DFT results

Q: What does r2SCAN+rVV10 give for Ti2VMoN2 in Imm2 (-3% uniaxial strain along [001])?
A: The density of states within about 0.2 eV of the Fermi level is 0.664 states/eV per atom, the energy relative to the unstrained cell is 6.354 meV/atom and the uniaxial stress, positive in tension is -5.423 GPa.

Q: What does MACE-MPA-0 (machine-learned potential) give for Hf4SnC2As in P-6m2?
A: The shear modulus (Hill average) is 93.91 GPa, the Young's modulus (Hill average) is 235.9 GPa, the elastic constant C11 is 273.3 GPa, the elastic constant C12 is 107.3 GPa, the elastic constant C13 is 104.7 GPa and the elastic constant C33 is 268.7 GPa.

Q: What does WC give for Sr₃SeTe₂ in P3̄m1?
A: The formation energy is -1.99 eV per atom.

Task: estimate the PBEsol result for TlSe-type In₀.₅Ga₀.₅Se (remark: without LO-TO splitting).
Answer: highest zone-center phonon frequency 270 cm⁻¹

Task: estimate the PET-OMat-S (machine-learned potential) result for ordered Mg₀.₂₅Hg₀.₅Zn₀.₂₅Te in P4̄m2.
Answer: formation energy -0.41 eV per atom

Q: What does HSE06 give for Nd₂AuZnSi₂ in P6̄m2 (remark: doubtful: the run may have ended in a false, metastable or unconverged electronic or spin state)?
A: The density of states within about 0.2 eV of the Fermi level is 1.055 states/eV per atom, the spin polarisation near the Fermi level is 92.12 % and the largest spin moment on one atom is 3.560 μB.

Q: What does PET-OMat-S (machine-learned potential) give for Na₃CrH₆ in R3̄ (remark: doubtful: the cell is unstable against strain in DFT)?
A: The elastic constant C11 is 54.26 GPa, the elastic constant C12 is 27.78 GPa, the elastic constant C13 is 16.71 GPa, the elastic constant C33 is 61.22 GPa and the elastic constant C44 is 2.17 GPa.

Q: What does SevenNet-l3i5 (machine-learned potential) give for Rb₂MgGeO₄ in I4̄?
A: The formation energy is -1.99 eV per atom.

Task: estimate the PBEsol result for pyrite-type zinc peroxide (under biaxial strain of +1% in the (110) plane, other dimensions fixed) (remark: without LO-TO splitting).
Answer: highest zone-center phonon frequency 859 cm⁻¹

Q: What does r2SCAN+D4 give for wurtzite cadmium selenide in P6₃mc (external pressure of 8 GPa)?
A: The volume is 25.5 Å³ per atom.
When CdSe (P63mc) at ambient pressure is measured, the volume is 28.05 Å³/atom (diffraction).

Task: estimate the rev-vdW-DF2 result for Zn₂SbTe in Amm2 (in the unit cell of Cu₂SbTe).
Answer: density of states within about 0.2 eV of the Fermi level 0.409 states/eV per atom and mean Fermi velocity 7.020 10⁵ m/s

Task: estimate the HSE06 result for Cd₄MnSe₂Te₃ in Imm2 (remark: not the ground state).
Answer: largest spin moment on one atom 4.655 μB